| crystal | symmetry | system | functional | remark | result | experiment |
|---|---|---|---|---|---|---|
| FeLi<sub>2</sub>NiO<sub>4</sub> | I-4m2, tetragonal | +1.6% (110) biaxial strain, out-of-plane dimension fixed | SevenNet-0 (machine-learned potential) | - | energy relative to the unstrained structure 2.855 meV atom⁻¹; mean in-plane stress (negative in compression) 3.071 GPa | - |
| PbGeSeTe | P4/mmm | - | DFT-r2SCAN | - | density 6.956 g/cm^3; mean nearest-neighbour (NN) spacing 3.026 Å; cell parameter a 4.380 Å; lattice parameter c 6.052 Å; average distance from the Pb site to its 6 nearest neighbors 3.073 Å | - |
| ordered LiTa<sub>0.5</sub>Nb<sub>0.5</sub>O<sub>3</sub> | C2, monoclinic | - | GW (G0W0@PBEsol) | - | computed lowest direct band-gap energy E<sub>dir</sub> 5.699 eV | - |
| O<sub>9</sub>Pb<sub>3</sub>SnTi<sub>2</sub> | P4mm, tetragonal | -1.5% biaxial strain parallel to (001) | DFT-HSE06 | - | computed E<sub>g</sub> 2.90 eV | - |
| CGeO<sub>8</sub>SiSn | Imm2, orthorhombic | - | DFT-PBEsol | - | electron band mass 0.38 mₑ | - |
| AsNaS<sub>2</sub> | R-3m, rhombohedral | external pressure of 4.5 GPa | GW (G0W0@PBE) | - | computed lowest direct band-gap energy E<sub>dir</sub> 2.260 eV | AsNaS2 (P21/c) at ambient pressure: band gap 2.23 eV |
| ordered Sn<sub>0.25</sub>Si<sub>0.75</sub> | Fmm2, orthorhombic | -0.75% biaxial strain parallel to (010) | DFT-PBEsol | - | volume per atom 24.3 Å^3/atom | - |
| AlAs<sub>2</sub>In<sub>2</sub>Sb | Imm2, orthorhombic | - | AM05 | - | ΔE<sub>f</sub> -0.20 eV/atom | - |
| GeSn<sub>2</sub> | P-3m1, trigonal | external pressure of 4.5 GPa | DFT-PBEsol | - | density of states N(E) averaged over approximately E<sub>F</sub> ± 0.2 eV 0.088 states/eV per atom | - |
| Pt<sub>3</sub>W | I4/mmm, tetragonal | -2.25% biaxial strain parallel to (001) | RPBE | without LO-TO splitting | highest-frequency Γ mode without LO–TO splitting 192 cm-1 | - |
| ordered In<sub>0.5</sub>Ga<sub>0.5</sub>P<sub>0.75</sub>Sb<sub>0.25</sub> | Amm2, orthorhombic | - | DFT-PBEsol | - | longest P bond length in the first coordination shell 2.599 Å | - |
| PbSnO3 | Amm2 | +2.25% biaxial strain in the (010) plane, other dimensions held | DFT-PBEsol | - | energy relative to the unstrained structure 11.54 meV atom⁻¹; mean in-plane stress (negative in compression) 6.016 GPa | - |
| Ge<sub>3</sub>Si<sub>2</sub>Sn | P3m1, trigonal | +1% [0001] uniaxial strain | GFN1-xTB (tight binding) | without LO-TO splitting | highest-frequency Γ mode without LO–TO splitting 340 cm-1 | - |
| CdO<sub>3</sub>Sn | C2/m, monoclinic | - | MACE-MPA-0+D3(BJ) (machine-learned potential) | - | Hill shear modulus 22.94 GPa; aggregate Young's modulus Y (VRH) 63.50 GPa; Poisson's ratio (Hill) 0.384; longitudinal wave speed c<sub>L</sub> in a polycrystal 4.295 km s⁻¹; speed of sound (shear waves, polycrystal) 1.865 km s⁻¹; Debye temperature (elastic) 259.9 K | CdO3Sn (perovskite structure, Pnma): longitudinal speed of sound 6.33 km/s (polycrystal), transverse speed of sound 3.38 km/s (polycrystal) |
| Cd5Zn2SSe6 | R3m | +4.5% biaxial strain in the (10-10) plane, other dimensions held | DFT-PBEsol | - | mean in-plane stress (negative in compression) 4.720 GPa | - |
| AlNi<sub>2</sub>O<sub>6</sub>Sb | R3, rhombohedral | +2% (0001) biaxial strain, out-of-plane dimension fixed | DFT-PBE | - | total magnetic moment per atom 0.00 μ_B/atom | - |
| NbS<sub>4</sub>Sn | - | 2D slab | DFT (LDA) | - | mean nearest-neighbour (NN) spacing 2.466 Å; thickness excluding van der Waals radii 2.876 Å; cell parameter a 3.458 Å; unit-cell edge length b 6.359 Å; average distance from the Nb site to its 6 nearest neighbors 2.453 Å | - |
| TiPtAl2 | Fm-3m | - | DFT-PBE | - | ΔE<sub>f</sub> -0.62 eV/atom | - |
| CdMg<sub>4</sub>O<sub>6</sub>Zn | P2/m, monoclinic | external pressure of 4 GPa | HSE06@PBE | - | computed E<sub>g</sub> 4.23 eV | - |
| Br<sub>2</sub>Mn | - | 2D slab, biaxially strained in plane by +1.5% | r²SCAN0 | - | valence band maximum below the vacuum level 8.15 eV | - |
| anti-CdI2-type OTi<sub>2</sub> | - | -1.5% biaxial strain parallel to (0001) | GFN1-xTB (tight binding) | - | lowest zone-centre optic mode frequency (negative when imaginary) 154.6 cm-1 | - |
| O<sub>6</sub>Si<sub>2</sub>Sn | C222, orthorhombic | at the lattice parameters of GeSi<sub>2</sub>O<sub>6</sub> | DFT-PBEsol | - | electron band mass 0.63 mₑ | - |
| rutile HfO<sub>2</sub> | - | +1.2% [100] uniaxial strain | DFT-PBEsol | doubtful | ε(0) 26.3 | unstrained HfO2 (phase not stated): static permittivity 21 (approximate value) |
| GeSiO4 | P-421m | - | rigid-ion Morse (force field) | - | volume per atom 8.9 Å^3/atom | - |